According to PET-OMAD-S (machine-learned potential), cubic LiRuCd2 (Fm-3m, cubic) has a formation enthalpy of 0.1 eV per atom.
According to PBE, monoclinic Fe3Rh3AsP2 (Pm, monoclinic) has a net magnetic moment μ of 0.7 Bohr magnetons per atom.
At the r2SCAN+rVV10 level, trigonal ordered W0.5Mo0.5SeTe (P3m1, trigonal) (ε_biax = +2.25% in the (0001) plane, all other strains zero) shows a frequency of the lowest Γ-point optical mode (negative values denote imaginary frequencies) of 13.52 cm^-1.
At the PBEsol level, orthorhombic TiIr3O8 (Cmmm, orthorhombic) shows a lattice parameter a of 6.388 Å, a lattice constant b of 6.418 Å, a cell parameter along the c axis of 6.209 Å, a volumetric mass density of 9.818 g/cm^3, an avg. NN distance r_NN of 1.959 Å and a d_min(Ti–first shell) of 1.958 Å.
According to PBEsol, rhombohedral TiBiRu2O6 (R3, rhombohedral) (remark: doubtful: it includes the strain energy of another functional's geometry) has a formation enthalpy of -1.5 eV per atom.
At the PBE level, monoclinic ZrNb3Si4 (Pm, monoclinic) shows a mean density of states in a window of roughly ±0.2 eV centred on E_F of 0.519 states/eV per atom.
According to LDA, a freestanding sheet of GeSb2Te4 (remark: doubtful) has an ionization potential (IP) of 4.8 eV.
At the r2SCAN level, orthorhombic NbWSi4 (Amm2, orthorhombic) (+1.2% (010) biaxial strain) shows an average volume per atom of 14 Å³ per atom.
At the PBEsol level, rock-salt ZrAs (+1.5% (001) biaxial strain) shows an average volume per atom of 20 Å³ per atom. Experimentally, unstrained ZrAs (P63/mmc) has a volume of 20.16 Å³/atom (diffraction).
At the PW91 level, orthorhombic Sr3NAs (Pnma, orthorhombic) (cell parameters taken from Ca3NAs) shows an electron effective mass m* of 0.41 m0.
According to optB88-vdW, Pd3Fe (Pm-3m) (on the lattice of Ni3Fe) has a computed bandgap energy of 0.0 eV. Experiment gives unstrained Pd3Fe (Fm-3m) a band gap of 0 eV (a metal, no gap).
According to r2SCAN, hexagonal ordered CoPdSi0.5Ge0.5 (P-6m2, hexagonal) (remark: not the ground state; doubtful: it includes the strain energy of another functional's geometry) has a formation enthalpy of -0.1 eV per atom.
At the rev-vdW-DF2 level, Mg3GeO4 (C2/m) shows an average volume per atom of 12 Å³ per atom.
At the PBE level, monoclinic Ta3VO10 (Pm, monoclinic) (+1.6% (001) biaxial strain) shows an average volume per atom of 14 Å³ per atom.
According to GFN1-xTB (tight binding), orthorhombic Ga2AlPAs2 (Imm2, orthorhombic) (+0.5% (001) biaxial strain) has a total energy per atom referenced to zero strain of 0.330 meV atom⁻¹ and a mean in-plane normal stress in the tension-positive convention of 0.457 GPa.
According to LDA, hexagonal Mn3IrAl3Sn (P-6m2, hexagonal) has a net magnetic moment μ of 0.6 Bohr magnetons per atom.
According to r2SCAN, AuVO2 (Ama2) has a largest atomic spin magnetic moment of 1.840 Bohr magnetons.
At the HSE06@PBE level, M'-YTaO4 (P2/c, monoclinic) (+1% [010] uniaxial strain) shows a computed bandgap energy of 6.0 eV. In the lab, YTaO4 (P2/c) shows an optical gap of 5.1 eV (at an unstated temperature, from absorption and luminescence, on a powder).
At the PBE level, SnGeTi2O8 (Pmmm) (+1.6% uniaxial strain along [001]) shows a computed bandgap energy of 1.3 eV.
At the PET-OMAD-S (machine-learned potential) level, CuAu-ordered InGaSb2 (P-4m2) shows a G_H of 22.52 GPa, a modulus of elasticity (Hill average) of 57.39 GPa, a C11 of 77.15 GPa, a C12 of 15.87 GPa, a C13 of 32.76 GPa and a C33 of 64.38 GPa.
At the PBEsol level, hexagonal Pd6Ge2Si (P-6, hexagonal) shows a mean density of states in a window of roughly ±0.4 eV centred on E_F of 0.236 states/eV per atom.
At the MACE-MPA-0 (machine-learned potential) level, tetragonal Mn3Fe3GaGe (P4mm, tetragonal) shows a G_H of 52.79 GPa, a modulus of elasticity (Hill average) of 136.3 GPa, a C11 of 136.2 GPa, a C12 of 82.02 GPa, a C13 of 101.2 GPa and a C33 of 140.7 GPa.
At the RPBE level, rhombohedral BiFeO3 (R3c, rhombohedral) (remark: not the ground state) shows a mean density of states in a window of roughly ±0.2 eV centred on E_F of 0.585 states/eV per atom, a degree of spin polarisation around E_F of -58.92 % and a largest atomic spin magnetic moment of 3.343 Bohr magnetons. When BiFeO3 (R3c) is measured, the ordered moment is 3.7 μB (perovskite, for Fe, neutron diffraction).
According to SevenNet-l3i5 (machine-learned potential), rutile-type ZrO2 has an average volume per atom of 13 Å³ per atom. In experiments on ZrO2 (P21/c), the volume is 11.74 Å³/atom (diffraction).